Task: estimate the WC result for WCu5 (P6322) (at 9 GPa).
Answer: V/N 11.8 A^3/atom

Task: estimate the DFT (PBEsol) result for Au1 Cu1 Ga2 O4 (P-6m2, #187).
Answer: V/N 11.4 A^3/atom

Q: What does non-SCC DFTB (tight binding) give for alpha-quartz SiO2 (biaxial ε∥ = -2%, (0001) plane)?
A: The V/N is 11.8 A^3/atom.
In experiments on unstrained SiO2 (P3221), the volume is 12.58 Å³/atom (298 K, diffraction).

Task: estimate the PBE+D3(BJ) result for Mo1 Se3 Y1 (P3m1, #156) (uniaxial strain ∥ [11-20]: +0.75%).
Answer: V/N 25.8 A^3/atom

Q: What does PET-OMat-S (machine-learned potential) give for C1 Ge8 Si3 (Pm, #6)?
A: The V/N is 20.5 A^3/atom.

Task: estimate the DFT (PBEsol) result for Fe3 La2 Ru3 Si4 (P2/m, #10) (uniaxial strain ∥ [010]: -1.5%).
Answer: V/N 15.3 A^3/atom

Q: What does DFT-LDA give for cubic GeS (Fm-3m, #225)?
A: The V/N is 18.6 A^3/atom.
When GeS (Pnma) is measured, the volume is 20.54 Å³/atom (diffraction).

Task: estimate the DFT (PBE) result for chalcopyrite MgSiP2 (I-42d) (+0.8% uniaxial strain along [001]).
Answer: V/N 21.3 A^3/atom
As measured, unstrained MgSiP2 (I-42d) has a volume of 20.65 Å³/atom (diffraction).

Q: What does r2SCAN+rVV10 give for ordered InSe0.75S0.25 (P3m1, #156)?
A: The V/N is 28.8 A^3/atom.

Q: What does PBEsol+D3(BJ) give for Mg3P2 (P-3m1)?
A: The V/N is 18.5 A^3/atom.
Experiment gives Mg3P2 (Pn-3m) a volume of 20.75 Å³/atom (diffraction).

Q: What does r2SCAN meta-GGA give for HfZr3O8 (Pmm2) (+1% biaxial strain in the (010) plane)?
A: The V/N is 11.4 A^3/atom.

Q: What does DFT (PBE) give for C4 Ta1 Ti5 (P3m1, #156)?
A: The V/N is 12.5 A^3/atom.

Task: estimate the DFT (PBE) result for Ge1 O6 Si2 (C222, #21).
Answer: V/N 14.9 A^3/atom

Q: What does r2SCAN meta-GGA give for Ag2 Ru1 Ta1 (Imm2, #44) (at 3 GPa)?
A: The V/N is 15.9 A^3/atom.

Q: What does DFT (PBEsol) give for Cs3V2CrF12 (Amm2)?
A: The V/N is 17.2 A^3/atom.

Q: What does rigid-ion Morse (force field) give for ZrGeSiO6 (P2)?
A: The V/N is 19.0 A^3/atom.

Q: What does DFT (PBE) give for N2 Ru1 Zr1 (P-3m1, #164)?
A: The V/N is 11.1 A^3/atom.

Task: estimate the DFT (PBEsol) result for NaCl-type ThN.
Answer: V/N 16.8 A^3/atom
When ThN (Fm-3m) is measured, the volume is 17.01 Å³/atom (diffraction).

Task: estimate the r2SCAN meta-GGA result for Au2 Th1 (P6/mmm, #191) (at 6 GPa).
Answer: V/N 21.6 A^3/atom
In the lab, Au2 Th1 (P6/mmm) at ambient pressure shows a volume of 22.06 Å³/atom (diffraction).

Task: estimate the DFT (PBEsol) result for ordered HgS0.5Te0.5 (P3m1, #156).
Answer: V/N 30.0 A^3/atom

Task: estimate the PET-OMAD-S (machine-learned potential) result for ordered W0.5Mo0.5Si2 (C2/m, #12) (biaxial ε∥ = -1%, (001) plane).
Answer: V/N 13.1 A^3/atom

Task: estimate the revPBE+D3(BJ) result for TeSe (F-43m).
Answer: V/N 36.6 A^3/atom

Task: estimate the DFT (PBE) result for ordered Mg0.5Zn0.5S0.75Se0.25 (P3m1, #156).
Answer: V/N 22.5 A^3/atom

Q: What does r2SCAN meta-GGA give for ordered Cd0.125Mg0.875 (P-6m2, #187)?
A: The V/N is 22.0 A^3/atom.